Computed values

GGA-PBE predicts that a 2D sheet of MoSSe (P-3m1) (3 layers) (remark: doubtful) has an ionization energy of 5.4 eV. HSE06@PBE predicts that KSrCO3F(11-20) surface (P-6m2) (13.1 Å film) has an ionization energy of 6.9 eV. optB88-vdW predicts that GeSc2Se2Te2(100) surface (Imm2) (8.4 Å film) has an ionization energy of 4.7 eV. GGA-PBEsol gives indium gallium zinc oxide(11-20) surface (R3m) (8.2 Å film) an ionization energy of 6.0 eV. GGA-PBE gives Mg4SeTe3(11-20) surface (P3m1) (4.5 Å film) an ionization energy of 6.0 eV. HSE predicts that a 2D sheet of WMo2S6 (tungsten molybdenum sulfide) (Cm) (1 layer) has an ionization energy of 6.2 eV. rev-vdW-DF2 predicts that a 2D sheet of MoSeTe (Cm) (1 layer) (remark: doubtful) has an ionization energy of 5.7 eV. HSE06@PBE gives a neutral S vacancy defect (site 2 of 4) in a sheet of Mo3S4Se2 (27-atom cell) an ionization energy of 5.7 eV. HSEsol gives a (11-20) slab of CdZn3O4 (cadmium zinc oxide) (P3m1) (4.9 Å film) an ionization energy of 7.0 eV. r²SCAN gives chalcopyrite copper indium selenide(110) surface (8.2 Å film) an ionization energy of 5.2 eV. As measured, CuInSe2 (I-42d) has an ionisation energy of 5.65 eV (single crystal, (011) face, photoelectron spectroscopy). r²SCAN+D3(BJ) gives a 2D sheet of gamma-zinc dichloride (5 layers) an ionization energy of 8.0 eV. r²SCAN predicts that rocksalt cadmium(II) oxide(001) surface (14.1 Å film) has an ionization energy of 5.0 eV.